YScIn2N4 (space group Imma) (Imma order with 62% unlike pairs) was studied in GGA-PBEsol, where its formation energy per atom equals -0.9 eV/atom.
Within optB88-vdW, hexagonal ReSSe (space group No. 187) (remark: doubtful: it includes the strain energy of another functional's geometry) is found to have a formation energy per atom of -0.2 eV/atom.
Zn3P2 (space group Pn-3m) was studied in GGA-PBEsol, where its formation energy per atom equals 0.0 eV/atom. In the lab, Zn3P2 (P42/nmc) shows a formation enthalpy of -160 kJ/mol (298 K, thermochemical tables).
rhombohedral CaPbF4 (space group No. 166) was studied in PET-MAD-S 1.6+D3(BJ) (machine-learned potential), where its formation energy per atom equals -3.4 eV/atom.
Within PET-OMAD-S (machine-learned potential), rhombohedral LiBS2 (space group No. 160) is found to have a formation energy per atom of -0.6 eV/atom.
Within PET-OMat-S (machine-learned potential), cubic BiRb3 (space group No. 225) is found to have a formation energy per atom of -0.3 eV/atom.
Within MACE-MPA-0 (machine-learned potential), orthorhombic Cu2InKO4 (space group No. 38) is found to have a formation energy per atom of -1.0 eV/atom.
Within revPBE, In2AlN3 (space group Cm) (remark: doubtful: it includes the strain energy of another functional's geometry) is found to have a formation energy per atom of -0.3 eV/atom.
Within GGA-PBE, Ta3CrFe3Ni9 (space group P-6m2) is found to have a formation energy per atom of -0.2 eV/atom.
Ga6SbBi5 (space group Cm) was studied in GGA-PBEsol, where its formation energy per atom equals 0.0 eV/atom.
Within SevenNet-0 (machine-learned potential), Ruddlesden-Popper RuBa2O4 is found to have a formation energy per atom of -2.1 eV/atom.
Within r²SCAN, CdPb3S2Te2 (space group Cmm2) is found to have a formation energy per atom of -0.5 eV/atom.
Within PBE+U, triclinic Zn5Ni2Sr2F18 (space group No. 2) is found to have a formation energy per atom of -2.9 eV/atom.
monoclinic NbTa4TiC6 (space group No. 8) was studied in PET-OMAD-S (machine-learned potential), where its formation energy per atom equals -0.8 eV/atom.
Within r²SCAN, Hf2TiCN2 (space group I4/mmm) (remark: doubtful: it includes the strain energy of another functional's geometry) is found to have a formation energy per atom of -1.7 eV/atom.
monoclinic InYN2 (space group No. 12) (C2/m site ordering) was studied in GGA-PBEsol, where its formation energy per atom equals -0.9 eV/atom.
In2GaAs3 (space group P3m1) was studied in r²SCAN, where its formation energy per atom equals -0.4 eV/atom.
Within PET-MAD-S 1.6 (machine-learned potential), cryolite-type InNa3F6 is found to have a formation energy per atom of -3.0 eV/atom.
Within PET-OMAD-S (machine-learned potential), monoclinic In2Sc3N5 (space group No. 12) is found to have a formation energy per atom of -1.1 eV/atom.
trigonal Al4Cu2Ni3Ru (space group No. 156) was studied in r²SCAN (remark: doubtful: it includes the strain energy of another functional's geometry), where its formation energy per atom equals -0.3 eV/atom.
rhombohedral Al3VO6 (space group No. 146) was studied in GGA-PBEsol, where its formation energy per atom equals -2.8 eV/atom.
orthorhombic AlGaInP3 (space group No. 21) was studied in PW91 (remark: doubtful: it includes the strain energy of another functional's geometry), where its formation energy per atom equals -0.4 eV/atom.
Within WC, tetragonal LiInO (space group No. 123) is found to have a formation energy per atom of -1.1 eV/atom.
K2TiMoO6 (space group P4/mmm) was studied in revTPSS (remark: doubtful: it includes the strain energy of another functional's geometry), where its formation energy per atom equals -2.2 eV/atom.